As measured, CdCr2S4 (normal cubic spinel, Fd-3m) has an ordered moment of 3 μB (single crystal, for Cr, 2 K, SQUID magnetometry). As measured, CdCr2S4 (spinel, Fd-3m) has an optical gap of 1.57 eV (optical measurements). r2SCANh gives CdCr₂S₄ (I4₁/amd) a calculated widest band gap in the vicinity of the Fermi level of 1.980 eV, a calculated gap between the highest occupied and lowest unoccupied levels of 1.980 eV and a highest spin magnetic moment among all atomic sites of 3.111 Bohr magnetons.

LDA predicts that a substitutional bismuth impurity at the germanium site (Bi_Ge) in pyrite-type GeN₂ (1-in-8 replacement) has a calculated widest band gap in the vicinity of the Fermi level of 0.655 eV and a calculated gap between the highest occupied and lowest unoccupied levels of 0.000 eV.

Experiment gives Bi2TeO5 (Aem2) a band gap of 3.21 eV. evGW0@PBEsol predicts that Bi2TeO5 (Aem2) has a calculated widest band gap in the vicinity of the Fermi level of 3.310 eV and a calculated gap between the highest occupied and lowest unoccupied levels of 3.310 eV.

r2SCAN predicts that a neutral bromine monovacancy (V_Br) (site 1 of 3) in AgPbBr₃ (Pm) (calculated in a cell of 35 atoms) has a calculated widest band gap in the vicinity of the Fermi level of 1.270 eV and a calculated gap between the highest occupied and lowest unoccupied levels of 0.892 eV.

As measured, undoped ScCuO2 (3-layer polytype, R-3m) has an optical gap of 3.88 eV (powder, UV-vis absorption spectra). HSE06 gives a substitutional calcium impurity at the scandium site (Ca_Sc) in delafossite ScCuO₂ (R3̄m) (1-in-7 replacement) a calculated widest band gap in the vicinity of the Fermi level of 3.220 eV, a calculated gap between the highest occupied and lowest unoccupied levels of 0.000 eV, a net spin magnetisation per cell of 1 Bohr magnetons and a highest spin magnetic moment among all atomic sites of 0.187 Bohr magnetons.

In experiments on undoped K2HgSnSe4 (tetragonal), the band gap is 2.01 eV. LC-ωPBE gives a substitutional gold impurity at the mercury site (Au_Hg) in K₂HgSnSe₄ (I4̄2m) (1-in-4 replacement) a calculated widest band gap in the vicinity of the Fermi level of 3.375 eV, a calculated gap between the highest occupied and lowest unoccupied levels of 0.000 eV, a net spin magnetisation per cell of 1 Bohr magnetons and a highest spin magnetic moment among all atomic sites of 0.215 Bohr magnetons.

HSE06+D3(BJ) gives Ba2Bi2Se5 (P-3m1) a calculated widest band gap in the vicinity of the Fermi level of 1.031 eV and a calculated gap between the highest occupied and lowest unoccupied levels of 1.031 eV.

HSE12 gives LaMnF5 (C2/c) (remark: not the ground state) a calculated widest band gap in the vicinity of the Fermi level of 5.682 eV, a calculated gap between the highest occupied and lowest unoccupied levels of 5.682 eV and a highest spin magnetic moment among all atomic sites of 4.439 Bohr magnetons.

HSE06 gives Al₄AsSb₃ (P3m1) a calculated widest band gap in the vicinity of the Fermi level of 1.003 eV and a calculated gap between the highest occupied and lowest unoccupied levels of 1.003 eV.

HSE06 predicts that a substitutional tin impurity at the gallium site (Sn_Ga) (site 4 of 4) in ScGa₄Al₃N₈ (Cm) (1-in-8 replacement) has a calculated widest band gap in the vicinity of the Fermi level of 3.345 eV and a calculated gap between the highest occupied and lowest unoccupied levels of 0.000 eV.

Experiment gives undoped TiO2 (rutile, P42/mnm) a band gap of 3.02 eV (indirect). HSE06 gives a substitutional arsenic impurity at the titanium site (As_Ti) in rutile TiO₂ (P4₂/mnm) (1-in-16 replacement) a calculated widest band gap in the vicinity of the Fermi level of 3.053 eV and a calculated gap between the highest occupied and lowest unoccupied levels of 0.000 eV.

HSE12s gives an ultrathin sheet of GaSF a calculated widest band gap in the vicinity of the Fermi level of 4.794 eV and a calculated gap between the highest occupied and lowest unoccupied levels of 4.794 eV.

HSE06 gives MgCd₂Se₃ (C2/m) a calculated widest band gap in the vicinity of the Fermi level of 0.829 eV and a calculated gap between the highest occupied and lowest unoccupied levels of 0.829 eV.

HSE06 gives neutral antimony on the phosphorus site (Sb_P) in In₂Al₂PSb₃ (P4̄m2) (calculated in a cell of 32 atoms) a calculated widest band gap in the vicinity of the Fermi level of 1.140 eV and a calculated gap between the highest occupied and lowest unoccupied levels of 1.140 eV.

HSE06 predicts that a substitutional antimony impurity at the tin site (Sb_Sn) (site 1 of 2) in SnSiGe₂ (Pmc2₁) (1-in-8 replacement) has a calculated widest band gap in the vicinity of the Fermi level of 0.200 eV and a calculated gap between the highest occupied and lowest unoccupied levels of 0.000 eV.

Experimentally, undoped NiWO4 (monoclinic wolframite, P2/c) has a band gap of 3.0 eV (powder, 300 K, optical absorption). HSE06 gives a substitutional antimony impurity at the tungsten site (Sb_W) in wolframite NiWO₄ (12.5% Sb substitution) (remark: not the ground state) a calculated widest band gap in the vicinity of the Fermi level of 2.719 eV, a calculated gap between the highest occupied and lowest unoccupied levels of 0.000 eV, a net spin magnetisation per cell of 15 Bohr magnetons and a highest spin magnetic moment among all atomic sites of 1.726 Bohr magnetons.

EV93 predicts that Mg₂GaSbN₄ (Pmn2₁) has a calculated widest band gap in the vicinity of the Fermi level of 1.753 eV and a calculated gap between the highest occupied and lowest unoccupied levels of 1.753 eV.

HISS gives a substitutional cadmium impurity at the silicon site (Cd_Si) in sinoite (Si₂N₂O) (1-in-16 replacement) a calculated widest band gap in the vicinity of the Fermi level of 4.090 eV, a calculated gap between the highest occupied and lowest unoccupied levels of 2.041 eV, a net spin magnetisation per cell of 2 Bohr magnetons and a highest spin magnetic moment among all atomic sites of 0.629 Bohr magnetons.

revPBE0 gives a neutral nitrogen monovacancy (V_N) (site 2 of 8) in ScGaAl₆N₈ (Pm) (calculated in a cell of 32 atoms) (remark: doubtful: the run may have ended in a false, metastable or unconverged electronic or spin state) a calculated widest band gap in the vicinity of the Fermi level of 1.593 eV, a calculated gap between the highest occupied and lowest unoccupied levels of 0.000 eV, a net spin magnetisation per cell of 0.500 Bohr magnetons and a highest spin magnetic moment among all atomic sites of 0.116 Bohr magnetons.

Experimentally, undoped Sb2SeTe2 (R-3m) has a band gap of 0.34 eV (296 K, optical transmission). TASK predicts that a substitutional germanium impurity at the antimony site (Ge_Sb) in tetradymite-type Sb₂SeTe₂ (1-in-14 replacement) has a calculated widest band gap in the vicinity of the Fermi level of 0.592 eV and a calculated gap between the highest occupied and lowest unoccupied levels of 0.000 eV.

HSE06 gives Ga₄As₃Bi (P4̄3m) a calculated widest band gap in the vicinity of the Fermi level of 0.284 eV and a calculated gap between the highest occupied and lowest unoccupied levels of 0.284 eV.

Measurements on undoped Cu2CdGeSe4 (α, stannite type, I-42m) find a band gap of 1.29 eV. HSE06 gives Na substituting for Ge in stannite Cu2CdGeSe4 (I-42m) (1 in 4) a calculated widest band gap in the vicinity of the Fermi level of 0.643 eV and a calculated gap between the highest occupied and lowest unoccupied levels of 0.000 eV.

Measurements on undoped ScVO4 (I41/amd) find an optical gap of 3.49 eV (77 K, lowest band of the luminescence excitation spectrum). PBEsol+U gives a substitutional selenium impurity at the vanadium site (Se_V) in scheelite ScVO₄ (1-in-8 replacement) a calculated widest band gap in the vicinity of the Fermi level of 1.565 eV and a calculated gap between the highest occupied and lowest unoccupied levels of 0.755 eV.

HISS predicts that Si substituting for As in Ga7AlP6As2 (Cmm2) (1 in 4) has a calculated widest band gap in the vicinity of the Fermi level of 1.473 eV, a calculated gap between the highest occupied and lowest unoccupied levels of 0.000 eV and a highest spin magnetic moment among all atomic sites of 0.234 Bohr magnetons.

Measurements on undoped SiC (21R, R3m) find a band gap of 2.86 eV (4.2 K, indirect, exciton gap (exciton binding energy not added)). DSH gives a substitutional selenium impurity at the silicon site (Se_Si) (site 1 of 7) in 21R-SiC (R3m) (14.3% Se substitution) (remark: doubtful) a calculated widest band gap in the vicinity of the Fermi level of 0.315 eV, a net spin magnetisation per cell of 0.480 Bohr magnetons and a highest spin magnetic moment among all atomic sites of 0.430 Bohr magnetons.

HSE06 gives a neutral fluorine monovacancy (v_F) (site 6 of 6) in BaVSnF₆ (P1) (calculated in a cell of 27 atoms) a calculated widest band gap in the vicinity of the Fermi level of 1.169 eV, a calculated gap between the highest occupied and lowest unoccupied levels of 0.380 eV, a net spin magnetisation per cell of 8 Bohr magnetons and a highest spin magnetic moment among all atomic sites of 2.182 Bohr magnetons.

HSE06 gives a neutral Ni vacancy in NiTeO4 (Imma) (24-atom cell) (remark: not the ground state) a calculated widest band gap in the vicinity of the Fermi level of 2.467 eV, a calculated gap between the highest occupied and lowest unoccupied levels of 2.467 eV, a net spin magnetisation per cell of 4 Bohr magnetons and a highest spin magnetic moment among all atomic sites of 1.741 Bohr magnetons.

HSEsol predicts that a neutral O vacancy (6-fold site) in Na2NiO2 (Cmc21) (30-atom cell) has a calculated widest band gap in the vicinity of the Fermi level of 2.478 eV and a calculated gap between the highest occupied and lowest unoccupied levels of 2.478 eV.

HSE06 predicts that a substitutional lead impurity at the indium site (Pb_In) (site 1 of 2) in CuIn₂Se₃Cl (P1) (1-in-10 replacement) has a calculated widest band gap in the vicinity of the Fermi level of 1.328 eV and a calculated gap between the highest occupied and lowest unoccupied levels of 0.000 eV.

In experiments on undoped ZnAs2 (P21/c), the band gap is 0.9 eV (298 K). HSE06 predicts that Co substituting for Zn (site 1 of 2) in ZnAs2 (P21/c) (1 in 8) has a calculated widest band gap in the vicinity of the Fermi level of 0.818 eV, a calculated gap between the highest occupied and lowest unoccupied levels of 0.818 eV, a net spin magnetisation per cell of 3 Bohr magnetons and a highest spin magnetic moment among all atomic sites of 2.388 Bohr magnetons.

HISS gives a substitutional antimony impurity at the silicon site (Sb_Si) in orthorhombic Ba₂SiO₄ (Pnma) (1-in-4 replacement) (remark: doubtful) a calculated widest band gap in the vicinity of the Fermi level of 2.333 eV.

As measured, undoped Mg2Ge (antifluorite, Fm-3m) has a band gap of 0.54 eV (298 K, indirect). HSE06 predicts that a substitutional rhodium impurity at the magnesium site (Rh_Mg) in cubic Mg₂Ge (3.12% Rh substitution) (remark: doubtful: a hybrid seldom loses a moment, so this one has probably kept a false state from its start) has a calculated widest band gap in the vicinity of the Fermi level of 0.380 eV, a calculated gap between the highest occupied and lowest unoccupied levels of 0.000 eV, a net spin magnetisation per cell of 0.000 Bohr magnetons and a highest spin magnetic moment among all atomic sites of 0.000 Bohr magnetons.